Ba2ZnV2O8 (P21/c) by HSE06+D3 -> lattice constant a 7.818 Å, lattice constant b 16.019 Å, lattice constant c 6.120 Å, cell angle β 90.43 degrees
hexagonal lutetium manganite (P6<sub>3</sub>cm, No. 185) by DFT (r2SCAN) -> lattice constant a 6.024 Å, lattice constant c 11.408 Å; vs expt.: a = 6.032, c = 11.358 Å (hexagonal, powder, XRD Rietveld refinement)
monoclinic barium aluminum selenide BaAl<sub>4</sub>Se<sub>7</sub> (Pc, No. 7) by HSEsol -> lattice constant a 7.611 Å, lattice constant b 6.491 Å, lattice constant c 14.671 Å, cell angle β 121.04 degrees
orthorhombic AgI<sub>2</sub>O<sub>8</sub>V (Pccn, No. 56) by hybrid DFT (HSE06) -> lattice constant a 10.619 Å, lattice constant b 18.789 Å, lattice constant c 14.126 Å
orthorhombic barium mercury sulfide Ba<sub>2</sub>HgS<sub>5</sub> (Pnma, No. 62) by rVV10 -> lattice constant a 12.300 Å, lattice constant b 8.676 Å, lattice constant c 8.400 Å; vs expt.: a = 12.19, b = 8.677, c = 8.371 Å (293 K, diffraction, on the paper's own axes)
cubic magnesium plumbide (Mg<sub>2</sub>Pb) (Fm-3m, No. 225) by optB86b-vdW -> lattice constant a 6.864 Å; vs expt.: a = 6.836 Å (diffraction)
LBO (lithium triborate) by BLYP -> lattice constant a 8.569 Å, lattice constant b 7.437 Å, lattice constant c 5.300 Å; vs expt.: a = 8.478, b = 7.398, c = 5.22 Å (98 K, diffraction, on the paper's own axes)
Ag5IO6 (R-3c) by hybrid DFT (HSE06) -> lattice constant a 5.967 Å, lattice constant c 32.441 Å; vs expt.: a = 5.937, c = 32.147 Å (diffraction)
Co2B (I4/mcm) by AM05 -> lattice constant a 4.899 Å, lattice constant c 4.169 Å; vs expt.: a = 4.997, c = 4.213 Å (tetragonal I4/mcm, 0 K)
MAX-phase CGeV<sub>2</sub> by HSE06+D3 -> lattice constant a 2.947 Å, lattice constant c 11.706 Å; vs expt.: a = 3.001, c = 12.25 Å (Cr2AlC type)
luberoite (Pt<sub>5</sub>Se<sub>4</sub>) by DFT (PBEsol) -> lattice constant a 6.558 Å, lattice constant b 4.639 Å, lattice constant c 11.098 Å, cell angle β 101.28 degrees; vs expt.: a = 6.577, b = 4.61, c = 11.122 Å (X-ray diffraction, on the paper's own axes)
Fe3C-type Pd<sub>3</sub>Si by revTPSS -> lattice constant a 5.707 Å, lattice constant b 7.565 Å, lattice constant c 5.250 Å; vs expt.: a = 5.735, b = 7.555, c = 5.26 Å (diffraction, on the paper's own axes)
BGO (bismuth germanate) by HSE06+D3 -> lattice constant a 10.443 Å; vs expt.: a = 10.527 Å (eulytite type)
cubic Cu<sub>12</sub>S<sub>13</sub>Sb<sub>4</sub> (I-43m, No. 217) by r2SCAN+D3 -> lattice constant a 10.228 Å; vs expt.: a = 10.327 Å (tetrahedrite, 298 K, X-ray diffraction)
monoclinic CaO<sub>5</sub>SiSn (C2/c, No. 15) by DFT (r2SCAN) -> lattice constant a 6.698 Å, lattice constant b 8.901 Å, lattice constant c 7.173 Å; vs expt.: a = 6.668 Å (X-ray diffraction, on the paper's own axes)
LiSrBO3 (P21/c) by r2SCAN+D3 -> lattice constant a 6.315 Å, lattice constant b 6.750 Å, lattice constant c 7.479 Å, cell angle β 121.07 degrees; vs expt.: a = 6.476, b = 6.684 Å (diffraction, on the paper's own axes)